Simulation summary

Task: estimate the r²SCAN+rVV10 result for SrHfO3 [Cmcm].
Answer: computed electronic band gap 4.55 eV
When SrHfO3 (cubic perovskite, Pm-3m) is measured, the band gap is 6.1 eV.

Q: What does PBE give for wurtzite GaN?
A: The lowest ω$_{opt}$(Γ) (< 0 if imaginary) is 137.4 1/cm, the mean clamped-ion dielectric constant is 5.984 and the n$_{avg}$ (long-wavelength limit, mean over directions) is 2.446.
Experimentally, it has an electronic permittivity of 5.35 and a refractive index of 2.5 (wurtzite, 298 K, near band gap energy).

Task: estimate the PBEsol result for InAlP2 [R3m] (on the lattice of GaAlP2).
Answer: lowest ω$_{opt}$(Γ) (< 0 if imaginary) 46.90 1/cm, mean clamped-ion dielectric constant 9.129, n$_{avg}$ (long-wavelength limit, mean over directions) 3.022 and birefringence (n$_e$ − n$_o$) 0.045
Experiment gives InAlP2 (alloy, F-43m) a refractive index of 2.9251 (film, at 1735.21 nm, spectroscopic ellipsometry at 1.735 µm).

Q: What does r²SCAN+rVV10 give for SbBN$_2$ [P$\bar{3}$m1]?
A: The lowest ω$_{opt}$(Γ) (< 0 if imaginary) is 16.70 1/cm.

Q: What does PBE give for an atomically thin sheet of NbSnS$_2$Se$_2$?
A: The mean nearest-neighbour distance is 2.570 Å, the thickness between the outermost atoms is 3.231 Å, the unit-cell edge length a is 3.598 Å, the lattice constant b is 6.685 Å and the average Nb-site bond length (6 nearest neighbors) is 2.538 Å.

Task: estimate the HSE06 result for sinoite (Si$_2$N$_2$O) (+3% biaxial strain in the (010) plane, other dimensions held).
Answer: computed electronic band gap 5.82 eV

Q: What does HSE03 give for La2ScAlO6 [P4/mmm] (at 7.5 GPa)?
A: The computed electronic band gap is 4.11 eV.

Task: estimate the PBEsol result for PtCu5Sn6 [C2/m].
Answer: shortest Sn–neighbor distance in the first coordination shell 2.653 Å and maximum distance from Sn to its first-shell neighbors 2.728 Å

Task: estimate the r2SCAN result for MoSb [P6$_3$/mmc].
Answer: atomic volume 21.4 Å3/atom

Task: estimate the PBE result for rhombohedral BaTiO$_3$ (+2% biaxial strain in the (0001) plane).
Answer: strain energy per atom 8.170 meV/atom and mean biaxial stress (tension positive) 4.876 GPa

Q: What does r2SCAN give for CdMnTe$_2$ [P4/mmm] (remark: not the ground state)?
A: The near-Fermi-level density of states (DOS, window half-width ≈ 0.2 eV) is 0.206 states/eV per atom, the average Fermi velocity is 5.281 10⁵ m/s, the spin polarization ratio near the Fermi energy is 79.15 % and the max. atomic spin moment m$_s$ is 4.467 Bohr magnetons.

Task: estimate the r2SCAN result for Sr2PbTi3O9 [P4/mmm].
Answer: unit-cell edge length a 3.921 Å, unit-cell edge length c 11.77 Å, density ρ 6.146 g/cc, mean nearest-neighbour distance 2.119 Å, shortest Ti–neighbor distance in the first coordination shell 1.952 Å and maximum distance from Ti to its first-shell neighbors 1.979 Å

Q: What does vdW-DF-C09 give for CrTaO$_4$ [I4$_1$md] (+2.4% biaxial strain in the (110) plane)?
A: The magnetization M is 0.50 Bohr magnetons per atom.

Task: estimate the PBEsol result for In$_3$Al$_2$N$_5$ [Imm2].
Answer: density ρ 5.884 g/cc, mean nearest-neighbour distance 1.974 Å, unit-cell edge length a 3.328 Å, lattice constant b 16.73 Å, unit-cell edge length c 4.750 Å and average N-site bond length (4 nearest neighbors) 2.054 Å

Q: What does LDA give for LaB$_6$ [Pm$\bar{3}$m]?
A: The atomic volume is 9.9 Å3/atom.
When LaB6 (Pm-3m) is measured, the volume is 10.26 Å³/atom (diffraction).

Task: estimate the vdW-DF-cx result for TaVS$_5$ [Amm2] (on the lattice of TaNbS5).
Answer: magnetization M 0.09 Bohr magnetons per atom